{"compound": "GeC", "space_group": "Cmmm", "method": "GGA-PBEsol", "average volume per atom [A^3/atom]": 16.3}
{"compound": "CoNiSi₂", "space_group": "P2₁/m", "system": "4/4 SL", "method": "GGA-PBEsol", "average volume per atom [A^3/atom]": 11.1}
{"compound": "FeCoNi2", "space_group": "P4/mmm", "method": "MS1", "average volume per atom [A^3/atom]": 10.8}
{"compound": "TiWMn", "space_group": "I4mm", "method": "SCAN+rVV10", "average volume per atom [A^3/atom]": 13.9}
{"compound": "Ni₂Sn₂Al", "space_group": "P3̄m1", "method": "r2SCAN+rVV10", "average volume per atom [A^3/atom]": 16.4}
{"compound": "Ni₆CuAu", "space_group": "P2/m", "system": "1/1 SL", "method": "EAM (force field)", "average volume per atom [A^3/atom]": 11.8}
{"compound": "lithium niobate-type MgTiO₃", "observed": "MgTiO3 (R-3): volume = 10.25 Å³/atom (diffraction)", "method": "r2SCAN meta-GGA", "average volume per atom [A^3/atom]": 10.2}
{"compound": "CdHgTe2", "space_group": "P4/nmm", "system": "4 + 4 superlattice", "method": "AM05", "average volume per atom [A^3/atom]": 27.3}
{"compound": "YSn", "space_group": "Cmcm", "method": "GGA-PBEsol", "average volume per atom [A^3/atom]": 26.6}
{"compound": "Pb₃SnSeSTe₂", "space_group": "Cm", "system": "1/1 SL", "method": "r2SCAN meta-GGA", "average volume per atom [A^3/atom]": 31.2}
{"compound": "ordered Hf₀.₅Zr₀.₅Nb", "space_group": "Cmm2", "method": "GGA-PBEsol", "average volume per atom [A^3/atom]": 19.6}
{"compound": "Sr₂SbBr", "space_group": "R3̄m", "method": "GGA-PBEsol", "average volume per atom [A^3/atom]": 35.4}
{"compound": "Ba2CPNIBr", "space_group": "Cm", "system": "1 + 1 superlattice", "method": "PET-OMat-S (machine-learned potential)", "average volume per atom [A^3/atom]": 34.3}
{"compound": "BaSrFeRuO₆", "space_group": "F4̄3m", "system": "1/1 SL", "method": "PBEsol+U", "remark": "not the ground state", "average volume per atom [A^3/atom]": 12.4}
{"compound": "AlB2-type TaB₂", "observed": "volume = 8.98 Å³/atom (diffraction)", "method": "r2SCAN+SOC", "average volume per atom [A^3/atom]": 9.1}
{"compound": "Co2NiCuAl2In2", "space_group": "Pmm2", "system": "1 + 1 superlattice", "method": "SevenNet-0 (machine-learned potential)", "average volume per atom [A^3/atom]": 14.1}
{"compound": "Co₄Pt₂Cu₃Ni₃", "space_group": "Pmc2₁", "system": "2/2 SL", "method": "EAM (force field)", "average volume per atom [A^3/atom]": 11.5}
{"compound": "CoCu2Ni2", "space_group": "I4mm", "method": "GGA-PBEsol", "average volume per atom [A^3/atom]": 10.7}
{"compound": "HfZrNi₂Si₄", "space_group": "P4mm", "method": "MACE-MPA-0 (machine-learned potential)", "average volume per atom [A^3/atom]": 15.1}
{"compound": "FeCo2Si", "space_group": "Fm-3m", "method": "r2SCAN meta-GGA", "average volume per atom [A^3/atom]": 11.0}
{"compound": "Zr₃AlB", "space_group": "Pm3̄m", "method": "GGA-PBEsol", "average volume per atom [A^3/atom]": 19.1}
{"compound": "Ta₂NiRh", "space_group": "P2/m", "system": "4/4 SL", "method": "GGA-PBEsol", "average volume per atom [A^3/atom]": 14.7}
{"compound": "HfTiFe4Al2", "space_group": "P4/nmm", "system": "2 + 2 superlattice", "method": "GGA-PBEsol", "average volume per atom [A^3/atom]": 12.5}
{"compound": "La₂Ni₂SnSiN₂", "space_group": "P4mm", "system": "1/1 SL", "method": "r2SCAN+rVV10", "average volume per atom [A^3/atom]": 16.5}
{"compound": "BSiGeAs", "space_group": "I2₁2₁2₁", "system": "1/1 SL", "method": "GGA-PBEsol", "average volume per atom [A^3/atom]": 17.0}
{"compound": "MoIrCo₂", "space_group": "Ama2", "method": "SevenNet-0 (machine-learned potential)", "average volume per atom [A^3/atom]": 12.7}
{"compound": "Cu₂GeS₃", "space_group": "Imm2", "method": "r2SCAN meta-GGA", "average volume per atom [A^3/atom]": 18.3}
{"compound": "TaSi₂", "space_group": "I4/mmm", "observed": "TaSi2 (P6422): volume = 14.47 Å³/atom (diffraction)", "method": "MACE-MPA-0 (machine-learned potential)", "average volume per atom [A^3/atom]": 14.6}
{"compound": "Ge₄SeSTe₂", "space_group": "Pm", "system": "2/2 SL", "method": "rev-vdW-DF2", "average volume per atom [A^3/atom]": 26.3}
{"compound": "BaAg₂", "space_group": "P6/mmm", "observed": "BaAg2 (Imma): volume = 28.16 Å³/atom (diffraction)", "method": "SevenNet-0 (machine-learned potential)", "average volume per atom [A^3/atom]": 31.0}
{"compound": "In₂Se₂TeS", "space_group": "C2/m", "system": "2/2 SL", "method": "GGA-PBEsol", "average volume per atom [A^3/atom]": 25.8}
{"compound": "ordered Si₀.₅Ge₀.₅O₂", "space_group": "P2₁", "system": "4/4 SL", "method": "PET-OMat-S+D3(BJ) (machine-learned potential)", "average volume per atom [A^3/atom]": 14.2}